Simulation summary

[Tersoff (force field)] 4H-silicon carbide, at 9 GPa: atomic volume = 10 Å3/atom; vs experimental value: SiC (24-layer polytype, R3m) at ambient pressure: volume = 10.37 Å³/atom (diffraction)
[MACE-MPA-0+D3(BJ) (machine-learned potential)] α-beryllium chloride, -2% biaxial strain in the (100) plane: atomic volume = 22 Å3/atom; vs experimental value: unstrained BeCl2 (Ibam): volume = 22.58 Å³/atom (diffraction)
[DFT-PBE] Co3MnLi4O8 (space group R-3m): highest spin moment of any atom = 2.227 Bohr magnetons
[DFT-r2SCAN] AlB2-type zirconium diboride, +3.6% uniaxial strain along [11-20], other dimensions held: computed electronic band gap = 0.0 eV
[DFT-PBE] GaMnCu2Se4 (space group I-4), +1.6% biaxial strain in the (001) plane: net spin moment = 0.5 Bohr magnetons per atom
[RPBE] NbHfCo4Si4 (space group Cmmm): atomic volume = 13 Å3/atom
[DFT-r2SCAN] Bi2ScNaSb2 (space group Pm): atomic volume = 28 Å3/atom
[DFT-PBEsol] ZrHfSi2O8 (space group I-4m2): computed minimum direct energy gap = 5.166 eV
[DFT-PBEsol] GaInMg3O6 (space group R3m): lattice parameter a = 3.327 Å, c = 40.64 Å, D_calc = 4.520 g/cc, mean nearest-neighbor separation = 1.973 Å, min. O–1NN distance = 1.921 Å, longest O–X distance (X = first-shell neighbor) = 2.198 Å
[DFT-r2SCAN] ZnHf (space group Pm-3m): arithmetic mean of the Voigt and Reuss shear moduli = 53.56 GPa, VRH-averaged elastic modulus E = 140.7 GPa, elastic tensor component C11 = 159.6 GPa, elastic tensor component C12 = 108.8 GPa, elastic tensor component C44 = 87.81 GPa, Hill-averaged Poisson ratio = 0.314
[DFT-PBEsol] PdPt7GeSi7 (space group Pm): atomic volume = 15 Å3/atom
[DFT-PBEsol] CaAgP (space group P-62m): atomic volume = 19 Å3/atom; vs experimental value: volume = 19.93 Å³/atom (diffraction)
[DFT-PBE] Ti2Ba2Se3Te3 (space group P-6m2): D_calc = 5.538 g/cc, mean nearest-neighbor separation = 2.861 Å, lattice parameter a = 7.406 Å, c = 6.249 Å, average distance from the Ti site to its 8 nearest neighbors = 2.790 Å
[DFT-PBEsol] lead dibromide, sheet: mean nearest-neighbor separation = 3.027 Å, geometric thickness (center to center of the outermost atoms) = 3.337 Å, lattice parameter a = 4.374 Å, average distance from the Br site to its 3 nearest neighbors = 3.027 Å
[DFT-HSE06] SrSc2SnO6 (space group R32): computed electronic band gap = 2.6 eV
[DFT-PBE] tungsten disulphide, sheet: conduction band minimum below the vacuum level = 3.9 eV